We ran MS1 on BaSr3Mg2Sb2As2 (space group Cm) and found that its volume is 33.0 Å³ per atom.
When SnIn4Se7 (space group P-3m1) is calculated with r²SCAN+rVV10, the volume is 25.6 Å³ per atom.
We ran HSE06 on Cu4S3Se5Si2Zn2 (space group P1) and found that its volume is 20.3 Å³ per atom.
When MgZr3 (space group Cmcm) is calculated with optB88-vdW, the volume is 22.6 Å³ per atom.
We ran r2SCAN on LaPt4Zn (space group P-6m2) and found that its volume is 18.5 Å³ per atom.
We ran SevenNet-l3i5 (machine-learned potential) on GaInLi2Mg2O6 (space group C2) and found that its volume is 9.9 Å³ per atom.
We ran r2SCAN on Pd2Ta (space group Immm) and found that its volume is 15.5 Å³ per atom. As measured, it has a volume of 15.36 Å³/atom (diffraction).
When BaFeP2Rh (space group I-4m2) (+0.5% uniaxial strain along [001]) is calculated with PET-OMat-S (machine-learned potential), the volume is 19.3 Å³ per atom.
We ran r2SCAN on Ni2Co3Pd (space group P-6m2) (-1% biaxial strain in the (11-20) plane) and found that its volume is 11.4 Å³ per atom.
When In5Al2As5P2 (space group R3m) is calculated with PET-MAD-S 1.6 (machine-learned potential), the volume is 26.0 Å³ per atom.
When F6ScTl (space group R-3) (at 5 GPa) is calculated with LDA, the volume is 12.2 Å³ per atom.
We ran PBEsol on AlGaInSb3 (space group Cm) and found that its volume is 30.7 Å³ per atom.
We ran LDA on InN2Sc (space group Cmmm) and found that its volume is 11.5 Å³ per atom.
When Cl3InMg (space group Pm-3m) is calculated with PBEsol, the volume is 23.9 Å³ per atom.
When Au5In (space group C2/m) is calculated with HSE06, the volume is 18.1 Å³ per atom.
We ran SCAN on BaF2Sr (space group R-3m) and found that its volume is 28.1 Å³ per atom.
We ran Stillinger-Weber (force field) on Cd4HgSSe4 (space group R3m) and found that its volume is 27.2 Å³ per atom.
We ran PBEsol on S5SeZn6 (space group P3m1) and found that its volume is 19.7 Å³ per atom.
When CaPd3Au2 (space group P6/mmm) is calculated with MS-B86bl, the volume is 18.8 Å³ per atom.
When Pd2VW (space group Cmmm) is calculated with PBEsol, the volume is 14.3 Å³ per atom.
When AuSbSr2 (space group P4/mmm) is calculated with PET-OMAD-S (machine-learned potential), the volume is 29.1 Å³ per atom.
We ran SCAN on AuCa2Pt (space group P4/mmm) and found that its volume is 21.8 Å³ per atom.
When chalcostibite CuS2Sb (-1.6% biaxial strain in the (001) plane) is calculated with PBEsol, the volume is 19.6 Å³ per atom. When unstrained CuS2Sb (Pnma) is measured, the volume is 20.70 Å³/atom (diffraction).
When Al3GaP3Sb (space group Pmm2) is calculated with PET-MAD-S 1.6 (machine-learned potential), the volume is 22.5 Å³ per atom.
We ran r²SCAN+rVV10 on Cu3KLi2P2 (space group R-3m) and found that its volume is 17.2 Å³ per atom.
We ran LDA on CoNi2RuSi8 (space group P4/mmm) and found that its volume is 13.1 Å³ per atom.
We ran r2SCAN on AsIn3N2 (space group P3m1) and found that its volume is 19.2 Å³ per atom.
We ran rev-vdW-DF2 on 2H-WS2 (space group P63/mmc) (+2.25% uniaxial strain along [11-20]) and found that its volume is 18.2 Å³ per atom. As measured, unstrained WS2 (P63/mmc) has a volume of 17.68 Å³/atom (diffraction).
When Pd2NiSn (space group Fm-3m) is calculated with PBEsol, the volume is 14.8 Å³ per atom.
We ran MACE-MPA-0 (machine-learned potential) on As2In3P (space group I4/mmm) and found that its volume is 22.6 Å³ per atom.
We ran SevenNet-l3i5 (machine-learned potential) on CoFe3Mn2 (space group P4/mmm) (at 10 GPa) and found that its volume is 10.5 Å³ per atom.
We ran PBEsol on Ga3AlN3Sb (space group R3m) and found that its volume is 14.7 Å³ per atom.